1. (11-20) 2H-LiNbS2 surface (P63/mmc), film 5.0 angstroms in thickness: PBEsol vacuum work function 4.35 eV
2. Al2TaNbO8 (Cm), neutral Al vacancy (site 1 of 2), 36-atom cell: PBEsol average nearest-neighbor outward relaxation at the defect site 0.145 Å, maximum host-atom displacement Δr_max 0.268 Å
3. BaSrCl4 (P4/mmm), (101) surface, 16.3 Å film: HSE06@PBE electron affinity χ 1.60 eV
4. WAu (Pm-3m): PET-OMat-S (machine-learned potential) mixing enthalpy (reference states: Au and W, both in space group Im-3m) 797.7 meV atom⁻¹
5. AlIn3 (Pm-3m): r²SCAN ρ 6.427 g/cm³, average nearest-neighbour interatomic distance 3.237 Å, lattice constant a 4.578 Å, mean Al–neighbor distance (12 nearest neighbors) 3.237 Å, mean In–neighbor distance (12 nearest neighbors) 3.237 Å
6. HfMoCo4 (F-43m): PBEsol mean density of states in a window of roughly ±0.4 eV centred on EF 1.603 states/eV per atom
7. Li4SiO4 (P-1), neutral oxygen vacancy (V_O) (site 3 of 4), 54-atom supercell, referenced to the pure elements: PBE formation energy E_f 5.96 eV
8. ordered Cd0.25Zn0.75O (Amm2): PBE (remark: doubtful: it includes the strain energy of another functional's geometry) formation enthalpy -1.25 eV atom⁻¹
9. ordered Cd0.25Zn0.75Se0.5Te0.5 (Cmm2): PBE conduction-band effective mass 0.07 mₑ
10. MnP-type PdSi (Pnma): PBEsol lattice constant a 5.550 Å, lattice parameter b 3.450 Å, unit-cell edge length c 6.082 Å, ρ 7.672 g/cm³, average nearest-neighbour interatomic distance 2.431 Å, minimum nearest-neighbour distance 2.431 Å [measured: a = 5.65, b = 3.4, c = 6.15 Å (powder, X-ray diffraction, on the paper's own axes), density 7.693 g/cm³ (MnP type, X-ray density)]
11. ordered VCl1.5Br1.5, two-dimensional crystal: HSE06 maximum local spin moment 1.932 μ_B
12. (001) ScGaO3 surface (C2/m), film 11.7 angstroms in thickness: PBE VBM depth below vacuum 6.56 eV